Calculated properties

Crystal	Symmetry	System	Method	Remark	Result	experiment
β-cobalt	-	-	DFT-LDA	-	mean density of states in a window of roughly ±0.2 eV centred on E_F 1.156 states/eV per atom; Fermi-surface average of v_F 3.692 10⁵ m/s; spin polarization ratio near the Fermi energy -67.28 %; Hill shear modulus 129.4 GPa; E_VRH 334.9 GPa; elastic constant C11 375.1 GPa	Young's modulus 199.7 GPa (β (fcc), 298 K), C11 225 GPa (298 K); Co (P63/mmc): shear modulus 76.532 GPa
WC-type niobium nitride	-	-	DFT (PBE)	-	mean density of states in a window of roughly ±0.2 eV centred on E_F 0.114 states/eV per atom; relative energy vs. the I41md polymorph -29.10 meV per atom	-
HfVN2	P4/mmm	-	PW91	-	mean density of states in a window of roughly ±0.2 eV centred on E_F 0.695 states/eV per atom; Fermi-surface average of v_F 3.782 10⁵ m/s; spin polarization ratio near the Fermi energy 46.23 %; largest atomic spin magnetic moment 1.190 Bohr magnetons	-
CoFeNiPd	Pmmm	-	r2SCAN meta-GGA	-	mean density of states in a window of roughly ±0.2 eV centred on E_F 0.526 states/eV per atom; spin polarization ratio near the Fermi energy -51.26 %; largest atomic spin magnetic moment 3.294 Bohr magnetons	-
AgAuSn2	P-3m1	-	LAK	-	mean density of states in a window of roughly ±0.2 eV centred on E_F 0.315 states/eV per atom; Fermi-surface average of v_F 11.56 10⁵ m/s	-
ε-Au3In	-	-	DFT (PBE)	-	mean density of states in a window of roughly ±0.2 eV centred on E_F 0.312 states/eV per atom	-
Na2TaBiO6	P4/mmm	+1% uniaxial strain along [100]	DFT (PBE)	doubtful	mean density of states in a window of roughly ±0.2 eV centred on E_F 0.155 states/eV per atom	-
As2PbRh	R3m	under 4 GPa	DFT (PBEsol)	-	mean density of states in a window of roughly ±0.2 eV centred on E_F 0.562 states/eV per atom	-
Cu3Ni	Pm-3m	in the PtCu3 lattice	DFT (PBEsol)	doubtful	mean density of states in a window of roughly ±0.2 eV centred on E_F 0.610 states/eV per atom	-
C3Ge2	R-3m	under 3 GPa	r2SCAN meta-GGA	-	mean density of states in a window of roughly ±0.2 eV centred on E_F 0.157 states/eV per atom	-
Ni3Cu3Sn2	R3m	at 1.5 GPa	DFT (PBEsol)	-	mean density of states in a window of roughly ±0.2 eV centred on E_F 0.447 states/eV per atom	-
ordered NbSe0.5Te1.5	-	ultrathin sheet	DFT (PBEsol)	-	mean density of states in a window of roughly ±0.2 eV centred on E_F 0.913 states/eV per atom	-
AlB4Nb	Pmmm	-1.2% biaxial strain parallel to (100)	PBE+SOC	-	mean density of states in a window of roughly ±0.2 eV centred on E_F 0.216 states/eV per atom	-
S4TaW	P-6m2	-0.5% biaxial strain parallel to (0001)	DFT (PBE)	-	mean density of states in a window of roughly ±0.2 eV centred on E_F 0.384 states/eV per atom	-
Fe3Co4	R-3m	+0.8% uniaxial strain along [11-20]	optB88-vdW	-	mean density of states in a window of roughly ±0.2 eV centred on E_F 1.563 states/eV per atom	-
zirconium diselenide	Fm-3m	-	DFT (PBE)	doubtful	mean density of states in a window of roughly ±0.2 eV centred on E_F 0.472 states/eV per atom	-
full-Heusler GeMnNi2	-	ε_[001] = -1.5%, uniaxial	optB88-vdW	-	mean density of states in a window of roughly ±0.2 eV centred on E_F 0.688 states/eV per atom; Fermi-surface average of v_F 3.892 10⁵ m/s; spin polarization ratio near the Fermi energy -26.14 %; largest atomic spin magnetic moment 3.257 Bohr magnetons	-
MoSi4Ti2Zr	C2/m	-	r2SCAN meta-GGA	-	mean density of states in a window of roughly ±0.2 eV centred on E_F 0.492 states/eV per atom	-
ZrSiSe4	P-4m2	at 1 GPa	DFT (PBEsol)	-	mean density of states in a window of roughly ±0.2 eV centred on E_F 0.182 states/eV per atom	-
MgTl3	P6_3/mmc	under uniaxial strain of +3% in the [11-20] direction, other dimensions fixed	DFT (PBE)	doubtful: the cell isn't fully relaxed	mean density of states in a window of roughly ±0.2 eV centred on E_F 0.483 states/eV per atom; elastic strain energy 3.035 meV per atom; uniaxial stress (tension positive) 0.969 GPa	-
S5SeSnW2	-	ultrathin sheet	DFT (PBEsol)	-	mean density of states in a window of roughly ±0.2 eV centred on E_F 0.230 states/eV per atom	-
Ba2NbO6Zr	Fm-3m	-	DFT-LDA	-	mean density of states in a window of roughly ±0.2 eV centred on E_F 0.201 states/eV per atom	-
Al5CuNiPt2	P3m1	under 1.5 GPa	RPBE	-	mean density of states in a window of roughly ±0.2 eV centred on E_F 0.531 states/eV per atom	-
ordered Ir2In0.5Al0.5B2	C2/m	-	r2SCAN meta-GGA	-	mean density of states in a window of roughly ±0.2 eV centred on E_F 0.150 states/eV per atom	-
PtAl7	Cmmm	-	rSCAN	doubtful: the k-mesh, or the interpolation on it, may be too coarse	mean density of states in a window of roughly ±0.2 eV centred on E_F 0.331 states/eV per atom	-
AuEu2Pt	Fm-3m	-	DFT (PBE)	doubtful	mean density of states in a window of roughly ±0.2 eV centred on E_F 1.339 states/eV per atom; spin polarization ratio near the Fermi energy 66.37 %	-
HfLiZr2	Pmm2	-	DFT (PBE)	-	mean density of states in a window of roughly ±0.2 eV centred on E_F 1.216 states/eV per atom	-
N3NbZr2	I4/mmm	-	DFT (PBEsol)	-	mean density of states in a window of roughly ±0.2 eV centred on E_F 0.403 states/eV per atom	-
sodium antimonide	Pmm2	under 4 GPa	r2SCAN meta-GGA	doubtful	mean density of states in a window of roughly ±0.2 eV centred on E_F 0.183 states/eV per atom; Fermi-surface average of v_F 7.759 10⁵ m/s	-
HfSi2Ta	Pmmm	-	DFT (PBEsol)	-	mean density of states in a window of roughly ±0.2 eV centred on E_F 0.501 states/eV per atom; Fermi-surface average of v_F 5.954 10⁵ m/s	-
antifluorite magnesium stannide	Fm-3m	-	DFT (PBE)	doubtful	mean density of states in a window of roughly ±0.2 eV centred on E_F 0.081 states/eV per atom	-
rock-salt ZrN	Fm-3m	-	DFT (PBEsol)	-	mean density of states in a window of roughly ±0.2 eV centred on E_F 0.328 states/eV per atom; Fermi-surface average of v_F 10.31 10⁵ m/s	-